Computed values

* (3 1 0) VTiC surface (I-42d, tetragonal): GGA-PBEsol surface energy 2.83 J/m2
* (0 1 0) NiZr2Sc surface (Cmcm, orthorhombic): RPBE (remark: on (010), next to Sc and Zr) barrier to splitting adsorbed N2 in RPBE 0.77 eV, energy of N2's fragments side by side in RPBE -4.07 eV
* chalcopyrite copper gallium telluride: r²SCAN energy of the cheapest swap of two unlike atoms 0.81 eV
* YZnPO (R-3m): r²SCAN volume 16.4 Å³/atom
* (1 0 0) Zr4BN3 surface (Pm-3m, cubic): GGA-PBEsol surface energy 1.64 J/m2
* tetragonal yttrium oxyfluoride: G0W0 from r2SCAN computed band gap by G0W0 7.37 eV [measured: YOF (R-3m): band gap 7.2 eV (powder)]
* Pt4Sc5Ge6 (Immm, orthorhombic): r²SCAN bulk modulus 131 GPa
* ordered Hg0.25Zn0.75Se (Pmn2_1, orthorhombic): r²SCAN volume 24.2 Å³/atom
* CuCrHfSe4 (Imma): r²SCAN density 6.66 g/cm³, energy above competing phases 5 meV/atom, cohesive energy 4.42 eV/atom
* Al4La2Ba6O15 (Cc, monoclinic): r²SCAN shear modulus 44 GPa, Young's modulus 114 GPa
* TiCo5Ca24O36 (P-3, trigonal): r2SCAN+U (remark: the magnetic order is undecided) largest atomic moment 1.06 μB, magnetisation 0.01 T, lead of parallel spins over the best other order -1 meV per magnetic atom
* Ga3Ni2La (P6/mmm, hexagonal): r²SCAN volume 16.5 Å³/atom
* ordered Mg0.2Cd0.8Te (I-4m2, tetragonal): r2SCAN+rVV10 volume 34.4 Å³/atom
* orthorhombic perovskite zinc metagermanate, Na substitutional on Zn (NaZn): the study of a defect (r2SCAN, against HSE06's band edges, with one trapped carrier's self-interaction removed) defect's formation energy in mid-gap, under the growth that favours it 0.90 eV
* ZnGaSnSb3 (C2221): r2SCAN+rVV10 density 5.68 g/cm³, energy above competing phases 3 meV/atom, cohesive energy 2.88 eV/atom
* BaLa2O2 (P-3m1), (01-12) surface: r²SCAN surface energy 0.34 J/m2